Simulation summary

SnSi2O6 (space group No. 21) / PET-MAD-S 1.6+D3(BJ) (machine-learned potential) / atomic volume 16 Å3/atom
TiRh (space group No. 166) / revPBE / atomic volume 16 Å3/atom; vs observed: TiRh (P4/mmm): volume 14.95 Å³/atom (diffraction)
Li2Pd3SO8 (space group No. 166) / GGA-PBE / atomic volume 11 Å3/atom
AgIn2Sn2 (space group No. 139), +2% uniaxial deformation along [110] / PET-OMAD-S (machine-learned potential) / atomic volume 24 Å3/atom
AuBiAsBr (space group No. 160), -1.6% uniaxial deformation along [1-100] / PBE+D3(BJ) / atomic volume 27 Å3/atom
BiSeCl (space group No. 62), pressure: 6 GPa / SevenNet-0 (machine-learned potential) / atomic volume 25 Å3/atom
niningerite (MgS), -1.5% uniaxial deformation along [001] / RPBE / atomic volume 18 Å3/atom; vs observed: unstrained MgS (Fm-3m): volume 17.61 Å³/atom (diffraction)
AuSn2 (space group No. 139), (001)-plane biaxial strain: -3.6% / PET-MAD-S 1.6 (machine-learned potential) / atomic volume 23 Å3/atom; vs observed: unstrained AuSn2 (Pbca): volume 23.72 Å³/atom (diffraction)
In4PbSi (space group No. 160) / vdW-DF-cx / atomic volume 27 Å3/atom
Cu10Hg2Sb4S13 (space group No. 121), (001)-plane biaxial strain: +1% / GGA-PBEsol / atomic volume 20 Å3/atom
CdZn3S3Se (space group Cm), -0.8% biaxial strain in the (001) plane / GGA-PBE / atomic volume 22 Å3/atom
TaNb3N4 (space group Pm), -0.5% uniaxial strain along [010] / PET-OMat-S (machine-learned potential) / atomic volume 13 Å3/atom
InCuO (space group No. 95) / r²SCAN / atomic volume 18 Å3/atom
TaGe (space group No. 216) / PET-MAD-S 1.6 (machine-learned potential) / atomic volume 25 Å3/atom
PdAu6Cu2Sn3 (space group P-3m1), at 6 GPa / r²SCAN / atomic volume 17 Å3/atom
Mn3PO7 (space group No. 160) / GGA-PBEsol / atomic volume 11 Å3/atom